Simulation summary

We ran r²SCAN on YPb2 (space group Cmcm) (biaxial ε∥ = +1.5%, (100) plane) and found that its a is 4.470 Å, its lattice constant b is 17.07 Å, its c-axis lattice parameter is 4.562 Å, its crystal density is 9.607 g/cc, its average nearest-neighbor distance is 3.206 Å and its shortest Y–neighbor distance in the first coordination shell is 3.242 Å. Measurements on YPb2 (Cmcm) find a = 4.55, b = 16.46, c = 4.45 Å (diffraction, on the paper's own axes).

When Ba2HfSe4 (space group I4/mmm) is calculated with r²SCAN, the a is 5.162 Å, the c-axis lattice parameter is 16.42 Å, the crystal density is 5.837 g/cc and the average nearest-neighbor distance is 2.788 Å.

When LaHfNbO6 (space group P-31c) (biaxial ε∥ = +0.5%, (0001) plane) is calculated with r²SCAN, the a is 5.420 Å, the c-axis lattice parameter is 10.17 Å, the crystal density is 6.501 g/cc, the average nearest-neighbor distance is 2.058 Å, the shortest Hf–neighbor distance in the first coordination shell is 2.081 Å and the distance from hafnium to the furthest atom in its first coordination sphere is 2.081 Å.

When MgZn4Te5 (space group I-4) is calculated with GGA-PBEsol, the a is 9.704 Å, the c-axis lattice parameter is 6.148 Å, the crystal density is 5.300 g/cc, the average nearest-neighbor distance is 2.644 Å and the average distance d_avg from Zn to the 4 nearest atoms is 2.632 Å.

We ran GGA-PBEsol on In3AsS2 (space group C2/m) and found that its a is 6.832 Å, its lattice constant b is 11.92 Å, its c-axis lattice parameter is 3.956 Å, its crystal density is 6.106 g/cc, its average nearest-neighbor distance is 2.752 Å and its average distance d_avg from S to the 6 nearest atoms is 2.803 Å.

When In2Ga2STe3 (space group P3m1) is calculated with r²SCAN+D3(BJ), the a is 4.085 Å, the c-axis lattice parameter is 17.01 Å, the crystal density is 5.297 g/cc, the average nearest-neighbor distance is 2.615 Å, the shortest Ga–neighbor distance in the first coordination shell is 2.426 Å and the distance from gallium to the furthest atom in its first coordination sphere is 2.669 Å.

When NiAs-type MgSe (biaxial ε∥ = +1%, (0001) plane) is calculated with r²SCAN, the a is 3.879 Å, the c-axis lattice parameter is 6.381 Å, the crystal density is 4.125 g/cc, the average nearest-neighbor distance is 2.750 Å, the shortest Mg–neighbor distance in the first coordination shell is 2.750 Å and the distance from magnesium to the furthest atom in its first coordination sphere is 2.750 Å. When unstrained MgSe (phase not stated) is measured, the density is 4.21 g/cm³.

When Pb3SnSTe3 (space group R3m) (-2% strain applied along the [0001] axis) is calculated with HSE, the a is 4.505 Å, the c-axis lattice parameter is 43.17 Å, the crystal density is 7.583 g/cc, the average nearest-neighbor distance is 3.126 Å, the shortest Te–neighbor distance in the first coordination shell is 3.156 Å and the distance from tellurium to the furthest atom in its first coordination sphere is 3.250 Å.

When Al3SbTe2 (space group C2/m) is calculated with GGA-PBEsol, the a is 7.016 Å, the lattice constant b is 12.21 Å, the c-axis lattice parameter is 4.071 Å, the crystal density is 5.338 g/cc, the average nearest-neighbor distance is 2.841 Å and the average distance d_avg from Sb to the 6 nearest atoms is 2.831 Å.

When Cd2SSe (space group I41/amd) (pressurized to 2 GPa) is calculated with r²SCAN, the a is 5.529 Å, the c-axis lattice parameter is 11.04 Å, the crystal density is 6.609 g/cc and the average nearest-neighbor distance is 2.703 Å.

We ran r²SCAN on wurtzite InP (space group P63mc) (+1.5% strain applied along the [1-100] axis) and found that its a is 4.210 Å, its c-axis lattice parameter is 6.825 Å, its crystal density is 4.670 g/cc, its average nearest-neighbor distance is 2.559 Å, its shortest In–neighbor distance in the first coordination shell is 2.559 Å and its distance from indium to the furthest atom in its first coordination sphere is 2.569 Å. Experiment gives InP (P63mc) a = 4.142, c = 6.801 Å (nanostructure, X-ray diffraction). Experiment gives unstrained InP (cubic, F-43m) a density of 4.81 g/cm³ (300 K).

We ran GGA-PBEsol on antifluorite Na2O and found that its a is 5.529 Å, its crystal density is 2.435 g/cc, its average nearest-neighbor distance is 2.394 Å and its average distance d_avg from O to the 8 nearest atoms is 2.394 Å. Experiment gives it a = 5.561 Å (antifluorite) and a density of 2.395 g/cm³.

We ran r²SCAN on Sr2MgS3 (space group P-3m1) and found that its a is 4.078 Å, its c-axis lattice parameter is 10.01 Å, its crystal density is 3.407 g/cc and its average nearest-neighbor distance is 2.850 Å.

We ran r²SCAN on AlBN2 (space group Pmn21) and found that its a is 2.830 Å, its lattice constant b is 5.017 Å, its c-axis lattice parameter is 4.518 Å, its crystal density is 3.407 g/cc and its average nearest-neighbor distance is 1.636 Å.

When AgBiOSe (space group P4/nmm) (biaxial ε∥ = +3%, (110) plane) is calculated with HSE, the a is 4.020 Å, the c-axis lattice parameter is 9.797 Å, the crystal density is 8.648 g/cc, the average nearest-neighbor distance is 2.571 Å, the shortest Bi–neighbor distance in the first coordination shell is 2.353 Å and the distance from bismuth to the furthest atom in its first coordination sphere is 2.353 Å.

We ran HSE on KAuCl2 (space group P63/mmc) and found that its a is 4.973 Å, its c-axis lattice parameter is 14.67 Å, its crystal density is 3.246 g/cc and its average nearest-neighbor distance is 2.504 Å.